At the N12 level, K4AuCuAsP (space group No. 8) shows an atomic volume of 27.4 Å3/atom.
At the SCAN+rVV10 level, AlSe (space group No. 225) shows an atomic volume of 19.9 Å3/atom.
At the PET-OMat-S+D3(BJ) (machine-learned potential) level, Ga2InB3N6 (space group No. 189) shows an atomic volume of 13.7 Å3/atom.
According to PET-OMAD-S (machine-learned potential), ilmenite-type MgGeO3 (space group No. 148) (-0.5% uniaxial strain along [1-100]) has an atomic volume of 9.8 Å3/atom. Experimentally, unstrained MgGeO3 (R-3) has a volume of 9.67 Å³/atom (diffraction).